Computed values

We ran DFT (PBE) on chromium iron oxide (Cr3FeO6) [R3, no. 146] (-2% (0001) biaxial strain) and found that its unit cell dimension a is 4.865 Å, its unit-cell edge length c is 14.15 Å, its theoretical density is 5.285 g/cm³, its average nearest-neighbor distance is 1.938 Å, its shortest Fe nearest-neighbour distance is 1.951 Å and its maximum distance from Fe to its first-shell neighbors is 2.143 Å. When manganese telluride (MnTe) [P63/mmc, no. 194] is calculated with DFT (PBEsol), the unit cell dimension a is 3.971 Å, the unit-cell edge length c is 6.190 Å, the theoretical density is 7.172 g/cm³, the average nearest-neighbor distance is 2.766 Å, the shortest Mn nearest-neighbour distance is 2.766 Å and the maximum distance from Mn to its first-shell neighbors is 3.095 Å. Experimentally, it has a = 4.116, c = 6.661 Å (polycrystal, 4 K, neutron powder diffraction). Experimentally, MnTe (hexagonal, P63/mmc) has a density of 6 g/cm³ (298 K). We ran r2SCAN meta-GGA on ordered Cd0.25Hg0.25Zn0.5S [P3m1, no. 156] (-2% (0001) biaxial strain) and found that its unit cell dimension a is 3.887 Å, its unit-cell edge length c is 13.43 Å, its theoretical density is 5.406 g/cm³, its average nearest-neighbor distance is 2.394 Å, its shortest Zn nearest-neighbour distance is 2.311 Å and its maximum distance from Zn to its first-shell neighbors is 2.369 Å. We ran DFT-LDA on magnesium zinc oxide (MgZn2O3) [P3m1, no. 156] and found that its unit cell dimension a is 3.194 Å, its unit-cell edge length c is 7.773 Å, its theoretical density is 4.909 g/cm³ and its average nearest-neighbor distance is 1.948 Å. When a free-standing 2D crystal of zirconium tin selenide (ZrSnSe4) (+2.4% in-plane uniaxial strain perpendicular to the shortest lattice vector) is calculated with DFT (PBEsol), the unit cell dimension a is 3.692 Å, the lattice constant b is 6.858 Å, the average nearest-neighbor distance is 2.683 Å, the vertical distance between the top and bottom atoms is 3.168 Å, the shortest Se nearest-neighbour distance is 2.673 Å and the maximum distance from Se to its first-shell neighbors is 2.809 Å. We ran r2SCAN meta-GGA on the Ir-Cu-Al compound IrCu3Al8 [C222, no. 21] (-3% (010) biaxial strain) and found that its unit cell dimension a is 4.714 Å, its lattice constant b is 8.664 Å, its unit-cell edge length c is 8.349 Å, its theoretical density is 5.831 g/cm³, its average nearest-neighbor distance is 2.483 Å and its shortest Ir nearest-neighbour distance is 2.357 Å. When ordered Mg0.125Zn0.875O [Pm, no. 6] (+1.6% (010) biaxial strain) is calculated with DFT (PBE), the unit cell dimension a is 7.890 Å, the lattice constant b is 3.240 Å, the unit-cell edge length c is 7.890 Å, the theoretical density is 5.035 g/cm³, the average nearest-neighbor distance is 2.009 Å and the shortest O nearest-neighbour distance is 1.987 Å. We ran rev-vdW-DF2 on ordered GeS0.25Se0.5Te0.25 [Pm, no. 6] and found that its unit cell dimension a is 4.450 Å, its lattice constant b is 3.919 Å, its unit-cell edge length c is 11.07 Å, its theoretical density is 5.231 g/cm³, its average nearest-neighbor distance is 2.560 Å and its lattice parameter β (conventional cell) is 90.64 degrees.